Simulation summary

crystal	space group	system	theory	remark	result	experimental value
Cr2MnCo	Pmmm	-	r2SCAN + spin-orbit coupling	-	magnetocrystalline anisotropy constant 0.18 MJ/m³; magnetic anisotropy energy (MAE) 0.014 meV per magnetic atom; μ₀H_K 0.48 T; magnetic hardness parameter κ 0.50; upper limit of the energy product 184 kJ/m³	-
C4H4N4O2	Pccn, No. 56	-	r2SCAN+rVV10 shifted to the HSE06 gap	-	Abbe number (ν_d) 9.8	-
Ba6Au2TlI3 (barium gold thallium iodide)	C2/m, No. 12	197Au Mössbauer resonance	r2SCAN+rVV10	-	Au Mössbauer ΔE_Q -0.68 mm/s; V_zz at the Au nucleus -5.90 ×10²¹ V/m²; EFG asymmetry parameter η at the Au site 0.72	-
SiC2N4(111) (Pn-3m) deposited on Sc2O2S(0001) (P6_3/mmc)	-	-	r2SCAN+rVV10	-	work of interfacial separation 0.82 J m-2	-
SrNiN (strontium nickel nitride)	P4_2/mmc, No. 131	-	r2SCAN meta-GGA	-	calculated energy gap 0.00 eV	-
Pd3B on InAlAs2(110)	-	-	r2SCAN meta-GGA	-	interfacial energy γ 0.30 J m-2	-
BiMnO3	C2/c	-	HSEsol	-	net spin moment 0.80 μB per atom	net moment 0.78 μB/atom (at 5 K)
Sc2CoNi	P4/mmm	-	r2SCAN + spin-orbit coupling	-	Sc orbital magnetic moment (spin quantization axis along c) -0.006 Bohr magnetons; scandium orbital moment m_orb for S ∥ a -0.006 Bohr magnetons	-
TiN(001) on V-terminated VB2(0001) (aluminium diboride structure)	-	-	r2SCAN+rVV10	this method failed its lab check	wetting angle θ 21 degrees	-
Zr4IrPd	P4/mcc	-	r2SCAN meta-GGA	-	V_zz at the Ir nucleus -21.7 ×10²¹ V/m²; EFG asymmetry parameter η at the Ir site 0.00	-
Fe6ZnGe6 (iron zinc germanide)	P6/mmm, No. 191	-	r2SCAN + spin-orbit coupling	-	magnetocrystalline anisotropy constant -0.63 MJ/m³; magnetic anisotropy energy (MAE) -0.12 meV per magnetic atom	-
Ni6Ir2Si (nickel iridium silicide)	C2/m, No. 12	-	r2SCAN + spin-orbit coupling	-	Ir orbital magnetic moment (spin quantization axis along [1 0 0.77]) 0.037 Bohr magnetons; orbital moment μ_L of Ir for b-axis magnetisation 0.031 Bohr magnetons	-
Th2IrAs2 (thorium iridium arsenide)	P6_3/mmc, No. 194	-	r2SCAN meta-GGA	-	Ir quadrupolar coupling magnitude 653 MHz; highest Ir NQR frequency 326 MHz	-
TiCoIr6 intermetallic	P4/mmm, No. 123	-	r2SCAN meta-GGA	-	Co quadrupolar coupling magnitude 1.54 MHz; highest Co NQR frequency 0.329 MHz	-
ZnCoIrO6 (zinc cobalt iridium oxide)	P-31c, No. 163	-	r2SCAN+U	-	Co quadrupolar coupling magnitude 4.44 MHz; highest Co NQR frequency 0.938 MHz; V_zz at the Ir nucleus 10.4 ×10²¹ V/m²; EFG asymmetry parameter η at the Ir site 0.11; Ir quadrupolar coupling magnitude 205 MHz; highest Ir NQR frequency 103 MHz	-
C14H8Cu2N6O	C2/c, No. 15	-	r2SCAN+rVV10 shifted to the HSE06 gap	-	direct absorption onset at α = 10 μm⁻¹ 3.62 eV	-
I4/mmm Ca4P2O(001) on F-43m InSb(110)	-	-	r2SCAN+rVV10 with HSE06 band edges	this method missed its lab check	conduction band offset ΔE_c (positive if lower in InSb) 1.26 eV	-
Ba2SrIr intermetallic	Cmcm, No. 63	-	r2SCAN+rVV10	-	Sr quadrupolar coupling magnitude 43.2 MHz; highest Sr NQR frequency 7.13 MHz; V_zz at the Ir nucleus -2.35 ×10²¹ V/m²; EFG asymmetry parameter η at the Ir site 0.84; Ir quadrupolar coupling magnitude 46.3 MHz; highest Ir NQR frequency 25.8 MHz	-
BaPdPtAu3 intermetallic	P-6m2, No. 187	197Au Mössbauer resonance	r2SCAN meta-GGA	-	Au Mössbauer ΔE_Q 3.16 mm/s; V_zz at the Au nucleus 28.5 ×10²¹ V/m²; EFG asymmetry parameter η at the Au site 0.53	-
Bi2MnTeO8	C2/m, No. 12	-	r2SCAN+U	-	electronic density of states N(E_F) with SO coupling 0.13 per eV per atom	-
Ba4SrGaAl5 intermetallic	P-6m2, No. 187	-	r2SCAN meta-GGA	-	Ga quadrupolar coupling magnitude 25.2 MHz; highest Ga NQR frequency 12.6 MHz	-
Rb2Cu2NiCl6 (rubidium copper nickel chloride)	P-1, No. 2	-	r2SCAN+U+rVV10 shifted to the HSE06 gap	-	static refractive index n(0) 1.78; high-frequency dielectric constant ε_∞ 3.19; optical constant n at 589 nm 1.83; double refraction at long wavelengths 0.078; birefringence at a wavelength of 589 nm 0.096; Abbe number (ν_d) 22	-
MnNiP (manganese nickel phosphide)	Pnma, No. 62	-	r2SCAN + spin-orbit coupling	-	magnetocrystalline anisotropy constant 0.0083 MJ/m³; magnetic anisotropy energy (MAE) 0.0019 meV per magnetic atom	-
Na4HgP2 (sodium mercury phosphide)	R-3m, No. 166	Hg(P)	HSE06 hybrid DFT	further charges may be stable	transition level ε(+/0) measured from the VBM 0.92 eV; transition level ε(+/0) measured down from the CBM 0.67 eV; transition level ε(0/-) measured from the VBM 1.54 eV; transition level ε(0/-) measured down from the CBM 0.04 eV	-